First-principles data

compound; space group; case; method; remark; highest Γ-point phonon frequency [cm⁻¹]; experiment
TiMoN2; P63/mmc; at 12 GPa; SevenNet-l3i5 (machine-learned potential); without LO-TO splitting; 629; -
ordered Mg₀.₂₅Zn₀.₇₅O; Pmm2; -3% biaxial strain in the (001) plane, other dimensions held; rigid-ion Morse (force field); without LO-TO splitting; 702; -
Li-Ag-Cu compound LiAgCu; Imma; -; GGA-PBEsol; without LO-TO splitting; 348; -
B₃P₂As; I-4m2; +1% uniaxial strain along [100], other dimensions held; GFN1-xTB (tight binding); without LO-TO splitting; 756; -
ThCr2Si2-type BaRu₂As₂; -; -; GGA-PBE; without LO-TO splitting; 267; -
KVSe2; C2/c; -; MACE-MPA-0 (machine-learned potential); "doubtful: it relaxed to a cell whose proportions differ from the given one's by over 8%; without LO-TO splitting"; 277; -
Li₆O₂ClBr; P4/mmm; -; GGA-PBE; without LO-TO splitting; 546; -
LuTaO₄ (lutetium tantalum oxide); Cmmm; on the lattice of ScTaO4; GGA-PBEsol; without LO-TO splitting; 885; -
ordered AlP₀.₅Sb₀.₅; R3m; -1.5% biaxial strain in the (10-10) plane; GGA-PBEsol; without LO-TO splitting; 427; -
KLuAlTaO6; P4mm; -; MACE-MPA-0 (machine-learned potential); without LO-TO splitting; 792; -
Ba₂CaMoO₆ (barium calcium molybdenum oxide); I4/m; -; GGA-PBEsol; without LO-TO splitting; 785; Ba2CaMoO6 (Fm-3m): highest zone-centre phonon 802 cm⁻¹ (powder, Raman)
IrCo4Ni2; Cm; -; PET-OMat-S (machine-learned potential); without LO-TO splitting; 257; -
CaCl2; Fm-3m; -; PW91; without LO-TO splitting; 187; -
BiInS₃ (bismuth indium sulfide); -; freestanding sheet, on the lattice of BiInSe3; GGA-PBEsol; without LO-TO splitting; 253; -
MgH₄O₂Cl₂; C2/m; +2.25% shear strain between [001] and [010]; GGA-PBE; without LO-TO splitting; 3497; -
Cu₂HfVO₄ (copper hafnium vanadium oxide); P4/mmm; -; PET-OMat-S (machine-learned potential); without LO-TO splitting; 409; -
ordered Cd₀.₂₅Zn₀.₇₅S; Pm; -2.4% biaxial strain in the (100) plane; GGA-PBEsol; without LO-TO splitting; 354; -
ordered PbS₀.₅Se₀.₅; R-3m; -0.75% biaxial strain in the (0001) plane; GGA-PBE; without LO-TO splitting; 184; -
RbCd₂AsS; I-4m2; -; GGA-PBE; without LO-TO splitting; 284; -
ScInS₃ (scandium indium sulfide); -; freestanding sheet; GGA-PBE; without LO-TO splitting; 382; -
Co₆Zn₂BN; P4/mmm; -; MACE-MPA-0 (machine-learned potential); without LO-TO splitting; 658; -
Tl₂AgInCl₆ (thallium silver indium chloride); P-3m1; -; MACE-MPA-0 (machine-learned potential); without LO-TO splitting; 253; -
LaCuOSe; P4/nmm; -; PET-OMAD-S+D3(BJ) (machine-learned potential); "doubtful: it relaxed to a cell whose proportions differ from the given one's by over 8%; without LO-TO splitting"; 383; -
Ba₃Sn₂O₇ (barium tin oxide); I4/mmm; -; PET-OMat-S (machine-learned potential); without LO-TO splitting; 606; -